DFT results

HSE06 run on NiMnTiO4 (space group Imma) finished: band gap by HSE06 = 2.61 eV
HSE06 run on Na4Fe2O5 (space group P-1) finished: band gap by HSE06 = 3.72 eV
HSE06 run on manganese trifluoride (space group P21/c) finished: band gap by HSE06 = 2.29 eV
HSE06 run on LuUF8 (space group P-4) finished: band gap by HSE06 = 3.31 eV
HSE06 run on Mn2PdF6 (space group P42/mnm) finished: band gap by HSE06 = 2.94 eV
HSE06 run on CsCoFeO4 (space group I-4) finished: band gap by HSE06 = 2.81 eV
HSE06 run on CrCl (space group Fm-3m) finished: band gap by HSE06 = 0.06 eV
HSE06 run on GdBiThO2 (space group Cmcm) finished: band gap by HSE06 = 0.77 eV
HSE06 run on Ca2CrNbO6 (space group P21/c) finished: band gap by HSE06 = 3.68 eV
HSE06 run on Mn ferrite (space group R3m) finished: band gap by HSE06 = 1.40 eV [lab value: MnFe2O4 (Fd-3m): band gap 1.5 eV (nanostructure, 6 nm, diffuse reflectance)]